Cu (Fm-3m); r2SCAN meta-GGA; unit-cell parameter a: 3.573 Å; vs observed: a = 3.615 Å (fcc, precise measurement)
Zr-doped rocksalt GaN with Zr on 18.8% of cation sites and charge-compensating cation vacancies on 6.25%, cell and ions relaxed to zero stress, single Ga<sub>36</sub>Zr<sub>9</sub>N<sub>48</sub> SQS cell; DFT (PBEsol) (remark: not checked against measurements); a lattice parameter: 4.324 Å
Al<sub>0.67</sub>Sc<sub>0.33</sub>N, layered hexagonal, buckling suppressed by constraint, Ga dopant on 8.33% of cation sites, pinned to the wurtzite polymorph's (0001) surface mesh, biaxial in-plane strain of -2%, cation disorder from a single Al<sub>28</sub>Sc<sub>16</sub>Ga<sub>4</sub>N<sub>48</sub> SQS; r²SCAN+rVV10 (remark: not checked against measurements); a lattice parameter: 3.201 Å; c-axis length: 4.638 Å
calcium- and zirconium-codoped wurtzite GaN, with 8.33% and 8.33% of cation sites occupied, respectively, (0001) film, -2% epitaxial strain, one Ga<sub>40</sub>Ca<sub>4</sub>Zr<sub>4</sub>N<sub>48</sub> SQS supercell; r²SCAN+rVV10 (remark: not checked against measurements); a lattice parameter: 3.201 Å; c-axis length: 5.304 Å
wurtzite Al0.75Sc0.25N with Ga on 8.33% of the cation sites, (0001) film at 0% biaxial strain, one quasi-random Al32Sc12Ga4N48 cell; r²SCAN+rVV10 (remark: not checked against measurements); a lattice parameter: 3.224 Å; c-axis length: 5.026 Å
polar orthorhombic (Pca21) Hf<sub>0.5</sub>Zr<sub>0.5</sub>O<sub>2</sub> with Er on 6.25% of the cation sites and compensating vacancies on 1.56% of the O sites, (001) film, -2% epitaxial strain, one Hf<sub>15</sub>Zr<sub>15</sub>Er<sub>2</sub>O<sub>63</sub> SQS supercell; r²SCAN+rVV10 (remark: not checked against measurements); a lattice parameter: 5.155 Å; b-axis lattice constant: 4.953 Å; c-axis length: 5.159 Å
intermetallic LuRu (Pm-3m); RPBE; unit-cell parameter a: 3.3707 Å; vs observed: a = 3.329 Å (diffraction)
polar orthorhombic (Pca21) Hf<sub>0.5</sub>Zr<sub>0.5</sub>O<sub>2</sub> with La on 12.5% of the cation sites and compensating vacancies on 3.12% of the O sites, (001) film, 0% epitaxial strain, one Hf<sub>14</sub>Zr<sub>14</sub>La<sub>4</sub>O<sub>62</sub> SQS supercell; r²SCAN+rVV10 (remark: not checked against measurements); a lattice parameter: 5.287 Å; b-axis lattice constant: 5.112 Å; c-axis length: 5.161 Å
intermetallic MgPd<sub>2</sub> (Pnma), b is the shortest and c the longest lattice vector; r2SCAN meta-GGA; unit-cell parameter a: 5.471 Å; cell length b: 4.141 Å; unit cell dimension c: 8.096 Å; vs observed: a = 5.442, b = 4.167, c = 8.013 Å (powder X-ray diffraction, on the paper's own axes)
wurtzite Al0.75Sc0.25N with Mg on 6.25% of the cation sites and compensating vacancies on 2.08% of the N sites, stress-free, one quasi-random Al33Sc12Mg3N47 cell; r²SCAN+rVV10 (remark: not checked against measurements); a lattice parameter: 3.247 Å; c-axis length: 4.991 Å
polar orthorhombic (Pca21) HfO<sub>2</sub> with Bi on 12.5% of the cation sites and compensating vacancies on 3.12% of the O sites, cell and ions relaxed to zero stress, single Hf<sub>28</sub>Bi<sub>4</sub>O<sub>62</sub> SQS cell; r2SCAN meta-GGA (remark: not checked against measurements); a lattice parameter: 5.338 Å; b-axis lattice constant: 5.086 Å; c-axis length: 5.118 Å
perovskite-phase CaHfO<sub>3</sub>, 0% biaxial strain in the (001) film plane, Pnma symmetry, axes of the pseudocubic cell with a ≤ b; DFT (PBEsol) (remark: not checked against measurements; functionals give different space groups); unit cell parameter a: 3.974 Å; b-axis length: 3.974 Å; cell length c: 3.978 Å; volume per formula unit: 62.79 Å^3; avg. ∠M–X–M (X = anion linking MX₆ octahedra): 145.8 degrees; largest deviation of α, β or γ from 90°: 1.9 degrees